First-principles data

- InRu2Pa (space group No. 225), -1.6% biaxial strain in the (001) plane: DFT (PBEsol) energy relative to the unstrained structure 0.636 meV atom⁻¹, average in-plane normal stress (+ tensile, − compressive) -0.645 GPa
- Ta2Se (space group No. 129), -1% biaxial strain in the (001) plane: r²SCAN+D3(BJ) strain along the (001) plane normal 0.912 %
- ZnAg2Ba2O2Se2 (space group No. 139): r²SCAN+D3(BJ) (remark: doubtful) static dielectric constant 19
- SnHgAg2S3Se (space group No. 1): DFT-LDA (remark: doubtful: it includes the strain energy of another functional's geometry) ΔE relative to the Cm configuration -2.771 meV atom⁻¹
- SnHf3Se7Te (space group No. 156), +1.6% biaxial strain in the (0001) plane: rev-vdW-DF2 mean atomic volume 27 Å^3/atom
- Mn2WNb (space group No. 123), P4/mmm order with 33% unlike pairs: EV93 DOS within ~0.4 eV of EF 1.098 states/eV per atom
- CTe2 (space group No. 60), at 0.5 GPa: r²SCAN+D3(BJ) (remark: without LO-TO splitting) highest-frequency Γ mode without LO–TO splitting 1130 cm⁻¹
- VTiHfSe6 (space group No. 156): rev-vdW-DF2 mean atomic volume 22 Å^3/atom
- Ga3B4N4P3 (space group No. 160): rev-vdW-DF2 DOS within ~0.4 eV of EF 0.096 states/eV per atom
- B2 CuPd: WC+SOC DOS within ~0.2 eV of EF 0.965 states/eV per atom, average vF 3.050 10⁵ m/s
- SiI3At (space group No. 31): r²SCAN+D3(BJ) mean atomic volume 44 Å^3/atom
- Pt2Si (space group P-62m), +1.12% shear strain between [0001] and [1-100]: MACE-MPA-0 (machine-learned potential) energy relative to the unstrained structure 0.350 meV atom⁻¹, shear component of the stress tensor 0.675 GPa
- Cs2AgBiCl6 double perovskite (space group Fm-3m), -2.25% biaxial strain in the (001) plane, other dimensions held: vdW-DF-C09 energy relative to the unstrained structure 8.251 meV atom⁻¹, average in-plane normal stress (+ tensile, − compressive) -2.066 GPa
- FeAl (space group Pnma): AM05 DOS within ~0.2 eV of EF 0.763 states/eV per atom, spin polarization near the Fermi level -41.77 %, maximum spin magnetic moment on a single atom 1.868 μB; vs lab value: FeAl (Pm-3m): ordered moment = 0 μB (for Fe)
- Y4PAsSb2 (space group P2/m), on the lattice of Sc4PAsSb2: hybrid DFT (HSE06) DOS within ~0.2 eV of EF 0.107 states/eV per atom
- CdNaI3 (space group No. 148), -1% biaxial strain in the (0001) plane: DFT (PBEsol) calculated direct band gap 2.429 eV